formula & space group & case & experiment & functional & remark & volume [Å³ per atom] \\
\hline
MoSSe & P3m1 & - & - & PBE+D3(BJ) & - & 18.4 \\
B2 RuAl & Pm-3m & +0.8% uniaxial strain along [001] & unstrained RuAl (Pm-3m): volume 13.39 Å³/atom (diffraction) & PBEsol & - & 13.2 \\
Ga2NP & P-4m2 & P-4m2 ordering & - & MACE-MPA-0 (machine-learned potential) & - & 16.1 \\
CdCu2GeNi2 & P-6m2 & - & - & PBE & - & 13.6 \\
CdTe & - & uniaxial [111] strain of -1.2% & unstrained CdTe (F-43m): volume 34.01 Å³/atom (diffraction) & bond-order (force field) & - & 33.9 \\
CSi5 & Imm2 & - & - & MACE-MPA-0 (machine-learned potential) & doubtful: it relaxed to a cell whose proportions differ from the given one's by over 8% & 16.3 \\
Ge2NaZn2 & I4/mmm & uniaxial [001] strain of +1% & - & PBE+D3(BJ) & - & 19.1 \\
AlB3N4 & Imm2 & - & - & PBE+D3(BJ) & - & 9.9 \\
Cl3P & R-3 & at 1 GPa & - & optB88-vdW & - & 25.9 \\
ordered Cd0.5Zn0.5S & P-4m2 & P222 ordering & - & PBE & - & 23.0 \\
MoCoAl10 & R-3 & +1.6% biaxial strain in the (0001) plane & - & LDA & - & 14.6 \\
O4SiZr & F-43m & at 5 GPa & O4SiZr (I41/amd) at ambient pressure: volume 10.90 Å³/atom (diffraction) & PET-OMat-S (machine-learned potential) & - & 22.7 \\
Cd6STe5 & P-4m2 & - & - & r²SCAN & - & 33.4 \\
LiS3Ta & Amm2 & - & - & LDA & - & 21.6 \\
ordered Hf0.5Ti1.5N & Pmn21 & -2.4% equibiaxial strain in (001) & - & PET-OMAD-S (machine-learned potential) & - & 12.6 \\
CuOTeV & P4/nmm & -1% equibiaxial strain in (001) & - & PBEsol & - & 15.0 \\
rutile O2Sn & P42/mnm & - & volume 11.92 Å³/atom (diffraction) & r²SCAN & - & 12.1 \\
CLuRu3 & Pm-3m & - & - & r²SCAN & - & 13.8 \\
cadmoselite (CdSe) & - & uniaxial [0001] strain of -1% & unstrained CdSe (P63mc): volume 28.05 Å³/atom (diffraction) & PBEsol+D3(BJ) & - & 27.0 \\
O2Tc & Fm-3m & - & - & PBEsol & - & 9.2 \\
BaSrZr2S6 & P-6m2 & at 0.5 GPa & - & PET-MAD-S 1.6 (machine-learned potential) & - & 24.9 \\
Si2Sn & Fm-3m & at 3 GPa & - & GFN1-xTB (tight binding) & - & 21.1 \\
rock-salt BaSe & - & +2.4% equibiaxial strain in (001) & unstrained BaSe (Fm-3m): volume 35.94 Å³/atom (diffraction) & MACE-MPA-0 (machine-learned potential) & - & 38.5 \\
Ir3PtSi4 & P4mm & - & - & PET-OMat-S (machine-learned potential) & - & 14.3 \\
KNiP3O9 & R3 & -1.5% biaxial strain in the (11-20) plane & unstrained KNiP3O9 (R3): volume 14.58 Å³/atom (diffraction) & CHGNet 0.3.0 (machine-learned potential) & - & 14.9 \\
ordered Na0.5K0.5NbO3 & R3 & at 2 GPa & - & PET-MAD-S 1.6 (machine-learned potential) & - & 12.4 \\
TiV2NbO8 & Pm & -1.5% uniaxial strain along [001] & - & PBEsol & - & 16.4 \\
RuAgO3 & Fd-3m & - & - & LDA & - & 12.1 \\
In3GaAl2Sb6 & Cm & +2.4% uniaxial strain along [100] & - & LDA & - & 31.6 \\
CdGeO2Br2 & Pmm2 & at 1.5 GPa & - & LDA & - & 17.6 \\
Fe & Im-3m & initial structure: BCC & volume 11.64 Å³/atom (10 K, diffraction) & PBEsol & - & 11.0 \\
GeIr3LaSi & P6/mmm & - & - & PBEsol & - & 17.0 \\